At the DFT-PBE level, BaS₃Sn₂ (space group No. 63) shows a volume of 32.0 Å³/atom. In experiments on BaS3Sn2 (P21/m), the volume is 26.70 Å³/atom (diffraction). At the DFT-PBE level, La₅Sb₃ (space group No. 193) shows a volume of 33.0 Å³/atom. According to DFT-PBEsol, Cu₂Ge₂La (space group No. 139) has a volume of 17.6 Å³/atom. At the DFT-PBE level, O₆Sr₂TiZr (space group No. 123) shows a volume of 13.6 Å³/atom. According to GFN1-xTB (tight binding), Ge₄Si₃Sn (space group No. 156) (biaxially strained by +0.5% in the (11-20) plane) has a volume of 24.5 Å³/atom. According to DFT-PBE, CdGeIn₂O₆ (space group No. 187) (pressure: 10 GPa) has a volume of 12.7 Å³/atom. According to DFT-PBEsol, CsF₆InPb₂ (space group No. 146) has a volume of 20.4 Å³/atom. According to SevenNet-0 (machine-learned potential), SiGe (space group Pm) (+1.6% uniaxial strain along [010]) has a volume of 22.2 Å³/atom. According to SevenNet-0 (machine-learned potential), C16 NiZr₂ (space group No. 140) has a volume of 18.6 Å³/atom. Experimentally, it has a volume of 18.32 Å³/atom (diffraction). At the MACE-MPA-0 (machine-learned potential) level, Mo₇N₈W (space group No. 156) (biaxially strained by +1% in the (0001) plane) shows a volume of 10.1 Å³/atom. At the PBE+D3(BJ) level, TiReS2Se2 (space group Pm) (+2% biaxial strain in the (001) plane) shows a volume of 19.3 Å³/atom. At the SevenNet-0 (machine-learned potential) level, GeSi₃W₂ (space group No. 65) (uniaxial [100] strain of -3%) shows a volume of 14.0 Å³/atom.